Calculated properties

When the (11-20) face of MgLiH3 (R3c) (7.4 Å film) is calculated with DFT-PBE, the height difference between the highest and lowest nuclei in the film is 7.021 angstrom and the minimum interatomic distance is 1.809 angstrom.
When CoMnLi2As2 (P-4m2) is calculated with DFT-PBE (remark: doubtful), the DOS within ~0.2 eV of E_F is 0.580 states/eV per atom, the spin polarisation of the electronic states near the Fermi level is 0.56 % and the max. atomic spin moment m_s is 2.507 μB.
We ran DFT (LDA) on a Ti dopant on a Zr site (Ti_Zr) in zirconium trichloride (P6_3/mcm) (16.7% Ti) and found that its spin polarisation of the electronic states near the Fermi level is 26.88 %.
When the (100) face of D022 titanium trialuminide (7.7 Å film) is calculated with DFT-PBE, the surface energy σ is 1.81 J m⁻².
We ran DFT-PBEsol on thortveitite-type magnesium pyroarsenate and found that its lattice parameter a is 6.474 angstrom, its unit-cell parameter b is 8.614 angstrom, its lattice parameter c is 4.801 angstrom, its density is 3.945 g/cm3, its ⟨d_NN⟩ is 1.766 angstrom and its β (conventional cell) is 102.5 degrees. In the lab, it shows a = 6.567, b = 8.524, c = 4.739 Å (X-ray diffraction, on the paper's own axes) and a density of 4.004 g/cm³ (thortveitite type, X-ray density).
When WNbTaSe5S (Cm) is calculated with DFT (LDA) (remark: doubtful: it includes the strain energy of another functional's geometry), the alloy formation enthalpy from the Cm parent compounds TaNbWS6 and TaNbWSe6 is -4.580 meV per atom.
When Mn2SbPSe6 (R3) is calculated with r2SCAN+rVV10, the net magnetic moment μ is 0.80 μB/atom.
We ran PET-MAD-S 1.6 (machine-learned potential) on neutral antisite Ir on the In sublattice (Ir_In) (11-fold site) in In5IrLa (P4/mmm) (28-atom cell, from the pure elements) and found that its formation energy E_f is 1.57 eV.